1. NiGeO₂ (space group #1): r2SCAN+U density 5.40 g cm⁻³
2. MgVO2 (space group R-3m): r2SCAN+U heat of formation -2.59 eV/atom
3. FeB₃ (space group #12): r²SCAN cell volume per atom 7.8 Å3/atom
4. Al₃Ir₃Mn₂(001) slab (space group #123): r²SCAN surface formation energy 1.83 J/m^2
5. Ru₂BiO₆ (space group #162): HSE computed direct band gap 0.68 eV
6. NbSnO₃F(001) slab (space group #33): r²SCAN surface formation energy 0.18 J/m^2
7. Ga₂Fe₄O₉ (space group #12): r2SCAN+U total magnetic moment per atom 0.00 μ_B/atom
8. Ca2Y2O5 (space group Pbam): r²SCAN E_compound − E_competing phases 70 meV atom⁻¹, cohesion energy 6.47 eV/atom
9. iron palladium (FePd) (space group #11): r²SCAN cell volume per atom 13.8 Å3/atom
10. wolframite-type indium orthovanadate: DD-RSH-CAM with spin-orbit coupling computed band gap 3.87 eV
11. Fe₃Y(011̄5) slab (space group #166): r²SCAN surface formation energy 1.75 J/m^2
12. MoZn₃O₆ (space group #146): r²SCAN density 4.99 g cm⁻³, E_compound − E_competing phases 177 meV atom⁻¹, cohesion energy 4.38 eV/atom
13. BaAlO₄ (space group #1): r²SCAN density 4.06 g cm⁻³, E_compound − E_competing phases 46 meV atom⁻¹, cohesion energy 5.25 eV/atom
14. Bi₃RhCo (space group #65): DFT-LDA compression modulus 63 GPa
15. Ni₅HfO₁₀B₂ (space group #62): r2SCAN+U density 6.17 g cm⁻³, E_compound − E_competing phases -2 meV atom⁻¹
16. FeLiSe₂ (space group #1): r2SCAN+rVV10 total magnetic moment per atom 0.00 μ_B/atom
17. manganese(IV) oxide (MnO₂) (space group #60): r2SCAN+U heat of formation -1.78 eV/atom [lab value: MnO2 (TiO2 type): formation enthalpy -520 kJ/mol]
18. Mn4OF6 (space group P42/nmc): HSE cell volume per atom 12.1 Å3/atom
19. Hf4MnSb2 (space group I4/mcm): r²SCAN total magnetic moment per atom 0.00 μ_B/atom
20. kagome iron monostannide(202̄1) slab (space group #191): r²SCAN vacuum work function 4.24 eV [lab value: FeSn (hexagonal kagome (alternating Fe3Sn and Sn2 layers), P6/mmm): work function 4.1 eV (film, (0001) face, secondary electron cut-off photoemission)]
21. Tc₆Ti₂Mn₃Cu₃Ca₂O₂₄ (space group #148): r2SCAN+U cell volume per atom 10.7 Å3/atom
22. Ti5Fe4Ru (space group P4/m), double counting: fixed, bands: r2scan, kelvin: 600: r2SCAN+DMFT at 600 K with a fixed double counting magnetic-ion share of the DMFT DOS at the gap edge where that share is smaller (0 if gapless or if a wide band sets the gap) 0.00 %
23. suredaite (SnPbS₃), (103)-oriented surface: r2SCAN+rVV10 surface formation energy 0.42 J/m^2
24. cesium strontium iodide (CsSrI₃) (space group #62): diffusion Monte Carlo on cohesion (with LDA's fixed nodes, against r2SCAN) DMC correction to the cohesive energy 0.07 eV/atom
25. Fe24BP11 (space group P-62m): r2SCAN with spin-orbit coupling in second variation orbital moment mL of the most magnetic atom calculated with r²SCAN 0.048 Bohr magnetons
26. CrZn₇Li₁₂Si₄O₂₄ (space group #6): HSE computed direct band gap 1.31 eV
27. VNi₂Ge(213̄0) slab (space group #194): r²SCAN vacuum work function 4.59 eV
28. Mo₄VTiZr₂N₃ (space group #123): r²SCAN density 8.13 g cm⁻³, E_compound − E_competing phases 60 meV atom⁻¹, cohesion energy 6.28 eV/atom, total density of states (TDOS) at EF 0.39 per eV per atom
29. GaAg₃SiO₅ (space group #1): r²SCAN total magnetic moment per atom 0.00 μ_B/atom
30. barium sulphate (BaSO₄) (space group #129): derived from diffusion Monte Carlo on cohesion (with LDA's fixed nodes) and from the RPA on formation and cohesion (on r2SCAN's orbitals) RPA underestimation of the cohesive energy 0.31 eV/atom
31. Cu3VS3 (space group C2/m): r2SCAN+rVV10 density 5.04 g cm⁻³, cohesion energy 4.32 eV/atom, total density of states (TDOS) at EF 0.304 per eV per atom
32. Sr₂O₄(201̄) slab (space group #12): r²SCAN ionization energy 4.78 eV